Computed values

Calculations on tetragonal Sr4TiNb3O12 in P4/mmm, no. 123 with r²SCAN yield a bulk modulus of 188 GPa. Calculations on cubic Li2CuSb in F-43m, no. 216 with r²SCAN yield a bulk modulus of 57 GPa. Calculations on orthorhombic La2IrSi in Amm2, no. 38 with r²SCAN yield a bulk modulus of 77 GPa. With r²SCAN, we obtain for MgHfNi4 in F-43m a bulk modulus of 172 GPa. With r²SCAN, we obtain for LaY(BO3)2 in P21/c a bulk modulus of 92 GPa. With r²SCAN, we obtain for orthorhombic ScSi (scandium monosilicide) in Pnma, no. 62 a bulk modulus of 107 GPa. Calculations on tetragonal Re2Fe3Si8 in I41/a, no. 88 with r²SCAN yield a bulk modulus of 217 GPa. With r2SCAN+U, we obtain for orthorhombic CaCuO2 in Cmmm, no. 65 a bulk modulus of 127 GPa. Measurements on CaCuO2 (P4/mmm) find a bulk modulus of 96 GPa. With r²SCAN, we obtain for Cu5Te4 in Pmm2 a bulk modulus of 42 GPa. With r²SCAN, we obtain for monoclinic Sr4La5C18 in C2/m, no. 12 a bulk modulus of 77 GPa. With r2SCAN+rVV10, we obtain for triclinic Pb5Bi4Ge2Te13 in P-1, no. 2 a bulk modulus of 32 GPa. With r2SCAN+U, we obtain for Ta9VO25 in I-4 a bulk modulus of 186 GPa. Calculations on Cs3InSb2 in C2/m with r²SCAN yield a bulk modulus of 10 GPa. With r²SCAN, we obtain for cubic TiV2W in Fm-3m, no. 225 a bulk modulus of 162 GPa. Calculations on monoclinic Cu2MgO4 in P2/c, no. 13 with r²SCAN yield a bulk modulus of 99 GPa. Calculations on WMoS4 in R3m with r2SCAN+rVV10 yield a bulk modulus of 59 GPa. Calculations on orthorhombic NaCaI3 in Fddd, no. 70 with r²SCAN yield a bulk modulus of 12 GPa. With r²SCAN, we obtain for tetragonal MgSiAs2 (magnesium silicon arsenide) in P-42c, no. 112 a bulk modulus of 65 GPa. With r2SCAN+U, we obtain for orthorhombic Ti2O3 (dititanium trioxide) in Pbca, no. 61 a bulk modulus of 191 GPa. In the lab, Ti2O3 (α-Al2O3 type, R-3c) shows a bulk modulus of 207.29 GPa (300 K, adiabatic, Hill average of single-crystal constants, ultrasonic pulse). Calculations on rhombohedral Sc6IrO12 in R-3, no. 148 with r²SCAN yield a bulk modulus of 178 GPa. With r²SCAN, we obtain for Al5RhTe3O18 in Cmm2 a bulk modulus of 228 GPa. With r²SCAN, we obtain for cubic V13O16 in I-43m, no. 217 a bulk modulus of 178 GPa. Calculations on monoclinic ordered SnTe0.75Se0.25 in Pm, no. 6 with r2SCAN+rVV10 yield a bulk modulus of 27 GPa. Calculations on tetragonal TaMo2 in P4/mmm, no. 123 with r²SCAN yield a bulk modulus of 254 GPa. Calculations on orthorhombic Li3MgGeP3 in C2221, no. 20 with r²SCAN yield a bulk modulus of 53 GPa. With r²SCAN, we obtain for monoclinic Sn4SbPTe4 in C2/m, no. 12 a bulk modulus of 45 GPa. Calculations on rhombohedral MgAg3 in R-3m, no. 166 with r²SCAN yield a bulk modulus of 88 GPa. Calculations on trigonal HfTa11C6 in P31m, no. 157 with r²SCAN yield a bulk modulus of 263 GPa. Calculations on cubic K3In3Ge12Si8 in Pm-3n, no. 223 with r²SCAN yield a bulk modulus of 62 GPa. With r2SCAN+rVV10, we obtain for tetragonal KTiAs in P4/nmm, no. 129 a bulk modulus of 32 GPa. Calculations on monoclinic Si26BC24N in Pm, no. 6 with r²SCAN yield a bulk modulus of 222 GPa. With r²SCAN, we obtain for ZrNbAl6 in Fm-3m a bulk modulus of 122 GPa.